Task: estimate the DFT-LDA result for cubic TiNbRu₂ (space group Fm3̄m).
Answer: computed band gap E_g 0.00 eV

Q: What does r2SCAN+SOC give for In5GaN2Bi4 (space group C2)?
A: The ΔH_f is 0.11 eV atom⁻¹.

Q: What does HISS give for trigonal CsMgSbBr₆ (space group P312) (pressure: 3 GPa) (remark: without LO-TO splitting)?
A: The ω_max(Γ) is 273 cm-1.

Q: What does r2SCAN meta-GGA give for PbNb2O6 (space group C2/m) (-1.5% biaxial strain in the (001) plane)?
A: The average volume per atom is 14.6 A^3/atom.
In experiments on unstrained PbNb2O6 (R3m), the volume is 13.62 Å³/atom (diffraction).